Formula	Symmetry	Case	Method	Remark	Result	measured
TiSHCl	R3m	-	rVV10	-	formation energy -1.19 eV/atom	-
L10 CoPt	P4/mmm	+1.5% biaxial strain in the (001) plane	DFT-LDA	-	magnetic moment 1.07 μB/atom	unstrained CoPt (P4/mmm): net moment 1.2 μB/atom
PbNi2Br6	P-31m, trigonal	-	DD-r²SCANH	-	magnetic moment 0.44 μB/atom	-
rhombohedral boron nitride	-	[1-100]–[11-20] shear strain: +4.5%	SCAN	-	theoretical smallest direct gap 5.285 eV	BN (hexagonal (h-BN), P63/mmc): smallest direct gap 6.45 eV (film, doped, 300 K, photocurrent excitation spectroscopy)
MoTiCSi	R3m, rhombohedral	-	r2SCAN meta-GGA	-	volume 13.1 Å³/atom	-
Ti2MoSiGe5	C2, monoclinic	-	PET-OMAD-S (machine-learned potential)	-	shear modulus (Hill average) 97.38 GPa; Young's modulus (Hill average) 236.6 GPa; Poisson's ratio (Hill average) 0.215; longitudinal speed of sound in a polycrystal 6.100 km/s; transverse speed of sound in a polycrystal 3.675 km/s; elastic Debye temperature 491.5 K	-
Hf2Pt3S5Se5	P3m1	-	HSE06+D3(BJ)	doubtful: it includes the strain energy of another functional's geometry	formation energy -0.95 eV/atom	-
Ag3Zn2F7	I4/mmm, tetragonal	-	PET-MAD-S 1.6 (machine-learned potential)	-	volume 13.2 Å³/atom	-
YBiO4	I41/amd, tetragonal	(001) biaxial strain, ε∥ = -2.4%, ε⊥ = 0	r2SCAN meta-GGA	-	electron effective mass 0.30 m_e	-
TiS2O6	P-3m1, trigonal	-	SevenNet-l3i5+D3(BJ) (machine-learned potential)	-	elastic constant C11 142.8 GPa; elastic constant C12 60.36 GPa; elastic constant C13 3.06 GPa; elastic constant C33 18.20 GPa; elastic constant C44 -5.11 GPa	-
NbWCo10	P312, trigonal	at p = 4.5 GPa	DFT (PBEsol)	-	density of states within about 0.4 eV of the Fermi level 1.354 states/eV per atom; spin polarisation near the Fermi level -23.53 %; largest spin moment on one atom 0.997 μB	-
Sc4Pt2PdCu	R-3m, rhombohedral	-	r2SCAN meta-GGA	-	volume 17.6 Å³/atom	-
CdBi2S4	R-3m, rhombohedral	-	HSE06+D3(BJ)	-	volume 23.2 Å³/atom	-
chalcopyrite AGSe	I-42d, tetragonal	[001]–[110] shear strain: +2.25%	r2SCAN meta-GGA	-	onset of strong absorption (10 per μm) 2.260 eV; reflectance at 589 nm 27.48 %; refractive index at 589 nm 3.160; extinction coefficient at 589 nm 0.350; refractive index at 193 nm 2.206; extinction coefficient at 193 nm 1.856	unstrained AgGaSe2 (chalcopyrite, I-42d): refractive index 2.6 (mid-infrared)
C18H10Te4	P-1, triclinic	at p = 1.5 GPa	r²SCAN+D3(BJ)	-	lowest optical phonon at the zone centre (negative if imaginary) 38.17 cm⁻¹	-
CdTiGa2	P4/mmm	-	DFT (PBEsol)	-	theoretical band gap 0.00 eV	-